Simulation summary

- wurtzite Si$_{0.5}$Ge$_{0.5}$, substitutional Sb on the Ge site, 1-in-18 replacement: GFN1-xTB (tight binding) calculated largest energy gap near the Fermi level 0.477 eV, calculated electronic gap between occupied and empty levels 0.000 eV [expt.: Si0.5Ge0.5 (alloy, amorphous): optical gap = 1.43 eV (film, hydrogenated a-Si,Ge:H, about 50 at.% Ge, magnetron sputtered, Tauc plot)]
- Hf$_2$Au (space group No. 139): DFT-PBEsol D(E) averaged from about 0.2 eV below to about 0.2 eV above E$_F$ 0.363 states/eV per atom, ⟨v$_F$⟩ 4.939 10⁵ m/s
- β-MgCl$_2$ (space group No. 164), neutral Cl self-interstitial, +1% biaxial strain in the (0001) plane, 72-atom supercell: vdW-DF-cx M$_{tot}$ per cell 1 Bohr magnetons, highest spin moment of any atom 0.434 Bohr magnetons
- rhombohedral Sb$_2$Te$_3$ (space group No. 166), neutral Sb monovacancy, antimony-rich, 35 atoms/cell: r2SCAN+D3(BJ) (remark: doubtful) formation energy E$_f$ 1.36 eV
- fluorite-type CoSi$_2$ (space group No. 225), substitutional In on the Si site, 1-in-16 replacement: rev-vdW-DF2 D(E) averaged from about 0.4 eV below to about 0.4 eV above E$_F$ 0.394 states/eV per atom
- sphalerite-type CdTe: BLYP+D3(BJ)+SOC cell volume per atom 34.5 Å^3/atom [expt.: volume = 34.01 Å³/atom (diffraction)]
- Ta$_2$TiC$_3$(010) (space group No. 71), 8.9 Å thin film: BLYP D(E) averaged from about 0.2 eV below to about 0.2 eV above E$_F$ 0.264 states/eV per atom
- RhCoAl$_2$ (space group No. 123): DFT-PBE compression modulus 186 GPa
- CsKHCl (space group No. 99), neutral Cs monovacancy, 32 atoms per supercell: PBEsol+D3(BJ) M$_{tot}$ per cell 1 Bohr magnetons, highest spin moment of any atom 0.155 Bohr magnetons
- HfWN$_2$(11$\bar{2}$0) (space group No. 187), 7.4 Å thin film: DFT-PBE nearest-neighbor distance averaged over all atoms 2.100 Å, geometric slab thickness excluding atomic radii 6.044 Å, separation of the closest pair of atoms 2.014 Å
- AgBiMo2O8 (space group I-4), Na substituting for Ag, 1 in 4: DFT-PBEsol lattice constant a 5.259 Å, unit cell dimension c 11.39 Å, ⟨d⟩ from the doped site to its 8 NNs 2.495 Å, change in cell volume per atom -0.064 %
- Nb3CN2 (space group Immm), (001) surface, 4.7 Å film: DFT-PBE (remark: doubtful: it includes the strain energy of another functional's geometry) E$_{surf}$ 1.92 J/m2
- ordered W$_{0.5}$Mo$_{0.5}$O$_3$ (space group No. 6), ultrathin sheet, 2 layers thick: PBE0@PBE calculated minimum direct energy gap 3.987 eV
- SnGe$_3$S$_6$Se$_2$ (space group No. 1): DFT-r2SCAN static k value 8.5
- ordered Hf$_{0.25}$Zr$_{0.75}$(0001) (space group No. 194), 10.2 Å thin film: revPBE D(E) averaged from about 0.2 eV below to about 0.2 eV above E$_F$ 1.457 states/eV per atom
- ordered TaAs$_{0.5}$P$_{0.5}$ (space group No. 44): DFT-PBE D(E) averaged from about 0.4 eV below to about 0.4 eV above E$_F$ 0.201 states/eV per atom